Calculated properties

Sc7Ta8N16 (10-11) in P-3m1, no. 164 was studied in r²SCAN, where its surface energy per unit area equals 2.3 J/m^2. Hg2Cd2TeSe3 (001) in P-4m2, no. 115 was studied in r²SCAN+rVV10 (remark: may be polar), where its surface energy per unit area equals 1.2 J/m^2. LiAgF4 (010) in C2/c, no. 15 was studied in r²SCAN+rVV10, where its surface energy per unit area equals 0.3 J/m^2. ZrGeSb in P4/nmm, no. 129 was studied in r²SCAN, where its shear modulus of elasticity equals 79 GPa and its Young's modulus equals 190 GPa. Ag15InAl16Se24S8 in P1, no. 1 was studied in HSEsol, where its calculated density equals 4.81 g cm⁻³ and its decomposition energy (negative if stable) equals 30 meV atom⁻¹. Within r²SCAN, MgGaAlO4 in Imma, no. 74 is found to have a volume of 10 Å3/atom. Ca2TaSbO7 in Imma, no. 74 was studied in HSE, where its computed Eg^dir equals 5.24 eV. Nb2TeBr3 in C2/m was studied in r²SCAN+D4 (remark: with spin-orbit coupling), where its decomposition energy (negative if stable) equals 51 meV atom⁻¹. Within r²SCAN, Li3Al2O4 in P-3m1, no. 164 is found to have an enthalpy of formation of -2.6 eV atom⁻¹. Within GGA-PBEsol, ScPdB3 in P-6m2, no. 187 is found to have a magnetic moment per atom of 0.0 Bohr magnetons per atom. Within r²SCAN, CsCl-type YRh is found to have an enthalpy of formation of -0.9 eV atom⁻¹. As measured, it has a formation enthalpy of -152 kJ/mol (298 K, high temperature calorimetry). MgB4 in Pnma, no. 62 was studied in r²SCAN, where its volume equals 9 Å3/atom. In the lab, it shows a volume of 9.04 Å³/atom (diffraction). The (100) surface of RhTiCl7 in Pnnn was studied in r²SCAN (remark: on (100), nearest to Cl and Rh), where its dissociation barrier of adsorbed H2 (r2SCAN) equals 0.23 eV and its final-state energy for H2 dissociation onto adjacent sites (r2SCAN) equals -1.11 eV. Within r²SCAN, Au4Ga3Sn3 in P3m1, no. 156 is found to have a magnetic moment per atom of 0.0 Bohr magnetons per atom. SrCaHf2O6 in P42/nmc, no. 137 was studied in evGW0, where its computed E_gap equals 6.9 eV. Substitutional phosphorus on the tellurium site in MgBeTe2 in I-42d, no. 122 was studied in the study of a defect in DD-RSH-CAM (with r²SCAN's lattice and size correction), where its donor ionisation energy EC − ED calculated with DD-RSH-CAM equals 2.78 eV, its defect acceptor ionization energy EA − EV from DD-RSH-CAM equals 0.64 eV and its DD-RSH-CAM energy separation between the deepest defect level and the nearer of the VBM and CBM equals 0.64 eV.